First-principles data

ordered GaTe0.5Se0.5 [P-3m1], ordered P-3m1 structure with 0% unlike-atom pairs
functional: evGW@r²SCAN
calculated energy gap: 1.52 eV
lab value: GaTe0.5Se0.5 (alloy, monoclinic, C2/m): band gap = 1.8 eV (nanostructure, photoluminescence)

Ni7AuSn8 [P-3m1]
functional: hybrid DFT (HSE06)
calculated energy gap: 0.00 eV

SnPb2TeO4Br2 [Amm2], biaxially strained by +1.2% in the (100) plane
functional: DFT-PBEsol
electron effective mass m*: 0.33 m_0

C12H10Cl2ZnN2O4 [P-1], on the lattice of C12H10Cl2HgN2O4
functional: SCAN+rVV10
calculated lowest direct bandgap: 3.000 eV

C8O4Te2 [Pnnm], biaxially strained by +3% in the (001) plane
functional: DSH
calculated energy gap: 2.91 eV

Au3Cu4Si [P4/mmm], under an applied pressure of 3 GPa
functional: DFT (r2SCAN)
volumetric strain: -1.872 %

Na4Y2ScInTe8 [C2/m]
functional: B1WC
calculated energy gap: 0.24 eV

ordered Hf0.5Zr0.5Se1.75Te0.25 [Pm]
functional: rev-vdW-DF2
average volume per atom: 25.7 Å³ per atom

KRb2Ag3O6 [P2/m]
functional: DFT (r2SCAN)
average volume per atom: 16.8 Å³ per atom

HoTlSe2 [R-3m]
functional: DFT (r2SCAN)
maximum spin magnetic moment on a single atom: 3.836 Bohr magnetons

15R-zinc monosulfide, +4.5% biaxial strain parallel to (0001), zero out-of-plane strain
functional: DFT (r2SCAN)
electron effective mass m*: 0.18 m_0
lab value: unstrained ZnS (hexagonal (C6v)): electron mass = 0.28 m_e (single crystal)

C14H10 [P21], under an applied pressure of 3 GPa
functional: optB88-vdW
average volume per atom: 8.1 Å³ per atom
lab value: C14H10 (P21) at ambient pressure: volume = 10.09 Å³/atom (diffraction)

Mn2FeAs [F-43m], biaxially strained by +3% in the (110) plane
functional: DFT-PBEsol
remark: doubtful
electronic DOS in a window of about ±0.2 eV centered on the Fermi energy: 0.759 states/eV per atom
average Fermi velocity: 1.647 10⁵ m/s
DOS spin polarization near E_F: 96.38 %
maximum spin magnetic moment on a single atom: 2.674 Bohr magnetons
magnetocrystalline anisotropy energy E_MCA (positive favors an easy axis): 0.008 meV atom⁻¹
magneto-crystalline anisotropy energy (MAE) per volume (positive values favour an easy axis): 0.117 MJ/m³

HfZr2Ni4Ge4 [Immm]
functional: DFT-PBEsol
lowest optical-branch frequency at the BZ center (negative for an imaginary mode): 77.52 cm^-1

SrNiCl6 [R-3]
functional: hybrid DFT (HSE06)
K_0: 22 GPa

CoPd5Si3 [I-4m2]
functional: hybrid DFT (HSE06)
E_form: -0.61 eV per atom

1T-niobium(IV) sulfide, +2% uniaxial strain parallel to [11-20]
functional: GFN1-xTB (tight binding)
average volume per atom: 15.5 Å³ per atom

LaSn [Cmcm], [100]–[010] shear strain: +3%
functional: r²SCAN+SOC
calculated energy gap: 0.00 eV

CdO [Fm-3m], +2% biaxial strain in the (110) plane
functional: DFT (r2SCAN)
calculated density: 8.022 g/cm³
average distance from each atom to its closest neighbor: 2.354 Å
shortest O nearest-neighbour distance: 2.354 Å
maximum first-shell O–neighbour separation r_max: 2.400 Å
strain perpendicular to the (110) plane: -1.946 %
lab value: unstrained CdO (Fm-3m): density = 8.15 g/cm³ (293 K, crystalline)

tin(IV) oxide [P42/mnm], lattice fixed to that of TiO2
functional: DFT-PBEsol
total (electronic + ionic) dielectric constant: 12.6
lab value: unstrained SnO2 (cassiterite, P42/mnm): static permittivity = 13 (natural mineral grains)

Cd2InVAs4 [I-4], +1.5% biaxial strain parallel to (001), zero out-of-plane strain
functional: hybrid DFT (HSE06)
strain-induced change in total energy: 4.733 meV atom⁻¹
average in-plane stress (tensile positive): 1.855 GPa

NbRhAu [I4mm]
functional: MACE-MPA-0 (machine-learned potential)
remark: without LO-TO splitting
highest phonon wavenumber at q = 0 (without LO–TO splitting): 175 cm^-1

MnCo3 [R-3m]
functional: BEEF-vdW
remark: doubtful: it includes the strain energy of another functional's geometry
E_form: 0.11 eV per atom

wurtzite gallium monophosphide, under an applied pressure of 6 GPa
functional: DFT (LDA)
average volume per atom: 18.9 Å³ per atom
lab value: GaP (F-43m) at ambient pressure: volume = 20.24 Å³/atom (diffraction)